DFT results

DFT (PBEsol) run on berlinite (AlPO4) in P3121, at 10 GPa finished: lattice parameter a = 4.572 Å, cell parameter along the c axis = 10.62 Å, ρ = 3.162 g/cm3, average distance from each atom to its closest neighbor = 1.573 Å, minimum first-shell coordination distance d_min of Al = 1.737 Å, longest Al–neighbour distance in the first coordination sphere = 1.758 Å; vs observed: AlPO4 (berlinite (α-quartz type), P3121) at ambient pressure: a = 4.942, c = 10.97 Å (298 K, X-ray diffraction); AlPO4 (berlinite, P3121) at ambient pressure: density = 2.616 g/cm³ (X-ray cell)
DFT (PBEsol) run on YNi2Si2 in I4/mmm finished: lattice parameter a = 3.926 Å, cell parameter along the c axis = 9.443 Å, ρ = 5.989 g/cm3, average distance from each atom to its closest neighbor = 2.428 Å, minimum first-shell coordination distance d_min of Y = 3.026 Å, longest Y–neighbour distance in the first coordination sphere = 3.070 Å; vs observed: a = 3.963, c = 9.544 Å (powder X-ray diffraction)
DFT (r2SCAN) run on Ag2CuSn in P-6m2, external pressure of 4 GPa finished: lattice parameter a = 3.003 Å, cell parameter along the c axis = 17.77 Å, ρ = 9.525 g/cm3, average distance from each atom to its closest neighbor = 2.754 Å, minimum first-shell coordination distance d_min of Ag = 2.650 Å, longest Ag–neighbour distance in the first coordination sphere = 3.055 Å
DFT (PBEsol) run on TaNbN in Cm, under biaxial strain of -1.6% in the (001) plane finished: lattice parameter a = 5.177 Å, b-axis lattice constant = 8.968 Å, cell parameter along the c axis = 5.004 Å, ρ = 12.34 g/cm3, average distance from each atom to its closest neighbor = 2.128 Å, minimum first-shell coordination distance d_min of Ta = 2.120 Å
DFT (PBEsol) run on Ga5AlN6 in P3m1 finished: lattice parameter a = 3.170 Å, cell parameter along the c axis = 15.46 Å, ρ = 5.673 g/cm3, average distance from each atom to its closest neighbor = 1.931 Å, minimum first-shell coordination distance d_min of N = 1.896 Å, longest N–neighbour distance in the first coordination sphere = 1.958 Å
DFT (PBE) run on L12 PtCu3 finished: lattice parameter a = 3.730 Å, ρ = 12.34 g/cm3, average distance from each atom to its closest neighbor = 2.638 Å; vs observed: a = 3.682 Å (ordered Cu3Au type)
rev-vdW-DF2 run on WCrTe4 in P-6m2, under biaxial strain of -1.2% in the (0001) plane finished: lattice parameter a = 3.537 Å, cell parameter along the c axis = 13.92 Å, ρ = 8.214 g/cm3, average distance from each atom to its closest neighbor = 2.703 Å, minimum first-shell coordination distance d_min of W = 2.738 Å, longest W–neighbour distance in the first coordination sphere = 2.738 Å
DFT-LDA run on CoNiCuIn in F-43m finished: lattice parameter a = 5.827 Å, ρ = 9.937 g/cm3, average distance from each atom to its closest neighbor = 2.523 Å
DFT (PBEsol) run on SnSi3 in Fmm2, +1.5% biaxial strain in the (010) plane finished: lattice parameter a = 4.082 Å, b-axis lattice constant = 9.478 Å, cell parameter along the c axis = 10.31 Å, ρ = 3.379 g/cm3, average distance from each atom to its closest neighbor = 2.427 Å, minimum first-shell coordination distance d_min of Sn = 2.570 Å
DFT (r2SCAN) run on NbMoAs4 in Cm, uniaxial strain ε = +1.2% along [010] finished: lattice parameter a = 9.204 Å, b-axis lattice constant = 3.417 Å, cell parameter along the c axis = 7.744 Å, ρ = 7.636 g/cm3, average distance from each atom to its closest neighbor = 2.593 Å, minimum first-shell coordination distance d_min of Nb = 2.659 Å
DFT (r2SCAN) run on Cd4Se3Te in P3m1, -1.5% uniaxial strain along [0001] finished: lattice parameter a = 4.436 Å, cell parameter along the c axis = 14.19 Å, ρ = 5.591 g/cm3, average distance from each atom to its closest neighbor = 2.670 Å, minimum first-shell coordination distance d_min of Se = 2.644 Å, longest Se–neighbour distance in the first coordination sphere = 2.678 Å
DFT (PBEsol) run on GeSi2N4 in Pm, under biaxial strain of +1.2% in the (001) plane finished: lattice parameter a = 7.850 Å, b-axis lattice constant = 3.003 Å, cell parameter along the c axis = 7.731 Å, ρ = 3.901 g/cm3, average distance from each atom to its closest neighbor = 1.760 Å, minimum first-shell coordination distance d_min of N = 1.723 Å
PBE+D3(BJ) run on TaMoSe4 in P-6m2 finished: lattice parameter a = 3.354 Å, cell parameter along the c axis = 12.65 Å, ρ = 7.986 g/cm3, average distance from each atom to its closest neighbor = 2.562 Å
DFT (PBE) run on ordered Mg0.5Zn0.5F2 in P-42_1m finished: lattice parameter a = 4.743 Å, cell parameter along the c axis = 6.272 Å, ρ = 3.899 g/cm3, average distance from each atom to its closest neighbor = 2.023 Å, minimum first-shell coordination distance d_min of F = 2.017 Å, longest F–neighbour distance in the first coordination sphere = 2.080 Å
DFT (PBEsol) run on Ag5CuSn2 in Pmm2, uniaxial strain ε = +1.5% along [100] finished: lattice parameter a = 4.783 Å, b-axis lattice constant = 5.800 Å, cell parameter along the c axis = 5.070 Å, ρ = 9.921 g/cm3, average distance from each atom to its closest neighbor = 2.857 Å, minimum first-shell coordination distance d_min of Ag = 2.826 Å
DFT-LDA run on Nb2AsP in Imm2, -0.75% biaxial strain in the (001) plane finished: lattice parameter a = 3.310 Å, b-axis lattice constant = 3.352 Å, cell parameter along the c axis = 11.46 Å, ρ = 7.617 g/cm3, average distance from each atom to its closest neighbor = 2.518 Å, minimum first-shell coordination distance d_min of P = 2.496 Å
DFT (r2SCAN) run on ordered Cd0.5Hg0.25Zn0.25S in P3m1, under biaxial strain of +1.6% in the (0001) plane finished: lattice parameter a = 4.133 Å, cell parameter along the c axis = 13.27 Å, ρ = 5.235 g/cm3, average distance from each atom to its closest neighbor = 2.483 Å, minimum first-shell coordination distance d_min of Cd = 2.538 Å, longest Cd–neighbour distance in the first coordination sphere = 2.545 Å
DFT (PBEsol) run on trihafnium tetranitride in Fd-3m finished: lattice parameter a = 8.984 Å, ρ = 10.84 g/cm3, average distance from each atom to its closest neighbor = 2.099 Å; vs observed: Hf3N4 (cubic (c-Hf3N4), I-43d): density = 13.06 g/cm³
DFT (PBEsol) run on KAg3Se2 in C2/m, under biaxial strain of +2.4% in the (010) plane finished: lattice parameter a = 16.67 Å, b-axis lattice constant = 4.229 Å, cell parameter along the c axis = 8.927 Å, ρ = 6.051 g/cm3, average distance from each atom to its closest neighbor = 2.746 Å, minimum first-shell coordination distance d_min of Se = 2.592 Å; vs observed: KAg3Se2 (C2/m): a = 16.61, b = 4.384, c = 8.759 Å (crystal structure determination, on the paper's own axes)
rev-vdW-DF2 run on boron nitride in P-6m2 finished: lattice parameter a = 2.512 Å, cell parameter along the c axis = 6.498 Å, ρ = 2.321 g/cm3, average distance from each atom to its closest neighbor = 1.450 Å; vs observed: a = 2.504, c = 6.661 Å (α, hexagonal); BN (cubic, F-43m): density = 3.5 g/cm³ (298 K)
PBE+U run on Gd2Ni12P7 in P-6 finished: lattice parameter a = 9.049 Å, cell parameter along the c axis = 3.704 Å
DFT (PBEsol) run on ordered CoP0.5As0.5 in Pmc2_1, under biaxial strain of -2.4% in the (001) plane finished: lattice parameter a = 3.255 Å, b-axis lattice constant = 5.510 Å, cell parameter along the c axis = 5.247 Å, ρ = 7.896 g/cm3, average distance from each atom to its closest neighbor = 2.224 Å, minimum first-shell coordination distance d_min of As = 2.274 Å
PBE+D3(BJ) run on LaZrBr2 in R3m, under biaxial strain of +1% in the (0001) plane finished: lattice parameter a = 3.725 Å, cell parameter along the c axis = 29.19 Å, ρ = 5.536 g/cm3, average distance from each atom to its closest neighbor = 2.916 Å, minimum first-shell coordination distance d_min of Zr = 2.791 Å, longest Zr–neighbour distance in the first coordination sphere = 2.791 Å
DFT (PBEsol) run on B2 YCu, external pressure of 2 GPa finished: lattice parameter a = 3.397 Å, ρ = 6.458 g/cm3, average distance from each atom to its closest neighbor = 2.942 Å, minimum first-shell coordination distance d_min of Cu = 2.942 Å, longest Cu–neighbour distance in the first coordination sphere = 2.942 Å, change in cell volume = -2.404 %; vs observed: YCu (CsCl type, Pm-3m) at ambient pressure: a = 3.476 Å (298 K)
rev-vdW-DF2 run on MgSnGe2O4 in Cm finished: lattice parameter a = 4.749 Å, b-axis lattice constant = 4.425 Å, cell parameter along the c axis = 10.74 Å, ρ = 5.256 g/cm3, average distance from each atom to its closest neighbor = 1.973 Å, cell angle beta (conventional cell) = 99.49 degrees
DFT (PBEsol) run on ordered Ta0.5Nb0.5Al3 in C2/m, ordered C2/m structure with 50% unlike-atom pairs finished: lattice parameter a = 9.349 Å, b-axis lattice constant = 3.821 Å, cell parameter along the c axis = 7.651 Å, ρ = 5.803 g/cm3, average distance from each atom to its closest neighbor = 2.702 Å
DFT (r2SCAN) run on TiVO4 in P21/c finished: lattice parameter a = 5.417 Å, b-axis lattice constant = 4.534 Å, cell parameter along the c axis = 5.418 Å, ρ = 4.448 g/cm3, average distance from each atom to its closest neighbor = 1.917 Å, cell angle beta (conventional cell) = 114.0 degrees
DFT (PBEsol) run on Pt2Ni5 in R-3m, FM state finished: lattice parameter a = 2.608 Å, cell parameter along the c axis = 42.97 Å, ρ = 13.46 g/cm3, average distance from each atom to its closest neighbor = 2.477 Å
DFT (PBE) run on ScHf5 in P-62m finished: lattice parameter a = 5.567 Å, cell parameter along the c axis = 5.048 Å, ρ = 11.49 g/cm3, average distance from each atom to its closest neighbor = 3.128 Å, minimum first-shell coordination distance d_min of Hf = 3.123 Å, longest Hf–neighbour distance in the first coordination sphere = 3.272 Å
DFT (PBEsol) run on InGaAl4N6 in Cm finished: lattice parameter a = 11.74 Å, b-axis lattice constant = 3.183 Å, cell parameter along the c axis = 7.567 Å, ρ = 4.575 g/cm3, average distance from each atom to its closest neighbor = 1.910 Å, cell angle beta (conventional cell) = 104.9 degrees
PBE+D3(BJ) run on Mo3ReS8 in P-6m2, +1.6% biaxial strain in the (0001) plane finished: lattice parameter a = 3.197 Å, cell parameter along the c axis = 23.83 Å, ρ = 5.753 g/cm3, average distance from each atom to its closest neighbor = 2.405 Å, minimum first-shell coordination distance d_min of S = 2.391 Å, longest S–neighbour distance in the first coordination sphere = 2.411 Å
DFT-LDA run on cobalt monoboride in Pnma, under biaxial strain of +0.8% in the (001) plane finished: lattice parameter a = 5.078 Å, b-axis lattice constant = 3.056 Å, cell parameter along the c axis = 3.830 Å, ρ = 7.793 g/cm3, average distance from each atom to its closest neighbor = 1.943 Å, minimum first-shell coordination distance d_min of B = 1.839 Å; vs observed: CoB (Pnma): a = 5.247, b = 3.045, c = 3.954 Å (Guinier powder XRD, on the paper's own axes); unstrained CoB (orthorhombic, Pnma): density = 7.25 g/cm³